DFT results

Compound, Symmetry, Case, Method, Remark, Result, experimental value
Ga7AlAs7Sb, R3m, -, LDA, -, computed HOMO-LUMO gap 0.000 eV, -
magnesium bismuth oxide (MgBiO3), R-3, "(11-20) surface, 5.6 Å film", PBEsol, -, ionization potential (IP) 6.32 eV, -
BaSr2CaSb2O, I4mm, -, r2SCAN, -, computed Eg^dir 1.254 eV, -
gold bismuth sulfide (Au5BiS4), P-1, "(100) surface, 8.1 Å film", r²SCAN+SOC, -, ionization potential (IP) 5.37 eV, -
hafnium palladium nickel silicide (Hf3PdNiSi3), Amm2, -, HSE12, -, density of states within about 0.4 eV of the Fermi energy 0.267 states/eV per atom, -
Hf4NiSn intermetallic, P4/mcc, "(101) surface, 8.4 Å film", optB86b-vdW, -, WF 3.89 eV, -
TaAu2Cu intermetallic, -, "(110) film, about 8 Å thick", HSE06, -, WF 4.47 eV, -
FeCo2PdNi4 intermetallic, P-4m2, "neutral Fe antisite on the Pd site, 32-atom cell", r2SCAN, -, density of states within about 0.4 eV of the Fermi energy 0.810 states/eV per atom; spin polarisation near the Fermi level -66.11 %; net spin magnetic moment per cell 41.94 μB; largest single-site spin moment (m_max) 3.098 μB, -
tin gold fluoride (SnAu2F8), P-1, -, r²SCAN+D3(BJ), -, computed Eg^dir 1.963 eV, -
beryllium mercury sulfide (BeHgS2), Pna21, -, r2SCAN, -, volume 19.3 A^3/atom, -
MgCO3, P321, "neutral Mg-site vacancy (site 1 of 2), 45-atom cell", PBEsol, -, net spin magnetic moment per cell 2 μB; largest single-site spin moment (m_max) 0.113 μB, -
AgGaBr2I2, P1, "neutral Ag-site vacancy, 30-atom cell, from the pure elements", PBEsol, doubtful, formation energy E_f 1.19 eV, -
Be2SnSiSb4, I-4, -, MS1, -, E_f 0.05 eV per atom, -
strontium ruthenium oxide (SrRu2O6), P-31m, "(11-20) surface, 5.2 Å film", HSEsol, -, computed energy band gap 0.91 eV, "bulk SrRu2O6 (P-31m): band gap 0.4 eV (single crystal, 10 K, Ru L3 RIXS)"
lead cadmium tin telluride (PbCdSn2Te4), C2/m, "(010) surface, 8.8 Å film", r2SCAN, -, computed Eg^dir 0.662 eV, -
rhombohedral CrCl3, R-3, -, r2SCAN, doubtful, electron band mass 2.69 m_0, -